{"compound": "ZrTe₂", "space_group": "P3̄m1, trigonal", "system": "+2% biaxial strain in the (0001) plane", "method": "PBE+D3(BJ)", "lowest optical phonon at the zone centre (negative if imaginary) [cm⁻¹]": 101.6}
{"compound": "purple plague (Al2Au)", "space_group": "Fm-3m", "method": "DFT (PBEsol)", "remark": "without LO-TO splitting", "highest zone-center phonon [cm-1]": 267}
{"compound": "hexagonal TaSi₂", "method": "DFT (PBEsol)", "volume [Å³/atom]": 14.3, "expt.": "volume 14.47 Å³/atom (diffraction)"}
{"compound": "Al₂NP", "space_group": "R3m, rhombohedral", "system": "+1.6% uniaxial strain along [1-100]", "method": "DFT (r2SCAN)", "remark": "without LO-TO splitting", "highest zone-center phonon [cm-1]": 657}
{"compound": "ordered AlAs₀.₅Sb₀.₅", "space_group": "P4̄m2, tetragonal", "system": "+2% biaxial strain in the (001) plane", "method": "DFT (PBEsol)", "computed smallest direct gap [eV]": 0.570}
{"compound": "Ag", "method": "EAM (force field)", "volume [Å³/atom]": 17.1, "expt.": "volume 17.06 Å³/atom (diffraction)"}
{"compound": "TiSiC2", "space_group": "P63mc", "method": "DFT (PBEsol)", "hole mass (harmonic mean over directions) [m_e]": 0.744}
{"compound": "γ-CuI", "space_group": "F-43m", "method": "DFT (PBE)", "remark": "without LO-TO splitting", "highest zone-center phonon [cm-1]": 121, "expt.": "highest zone-centre phonon 126 cm⁻¹ (300 K, inelastic neutron scattering)"}
{"compound": "Cu₂Au", "space_group": "Fd3̄m, cubic", "method": "DFT (PBE)", "density of states within about 0.2 eV of the Fermi level [states/eV per atom]": 0.335}
{"compound": "Ga4TeSe2S", "space_group": "P3m1", "method": "PET-OMat-S+D3(BJ) (machine-learned potential)", "lowest optical phonon at the zone centre (negative if imaginary) [cm⁻¹]": 18.45}
{"compound": "CdPtAs2", "space_group": "R3m", "method": "DFT (PBE)", "volume [Å³/atom]": 25.2}
{"compound": "BiInS3", "space_group": "R3c", "method": "DFT (r2SCAN)", "mean electronic relative permittivity": 9.541, "long-wavelength refractive index (mean over directions)": 3.089}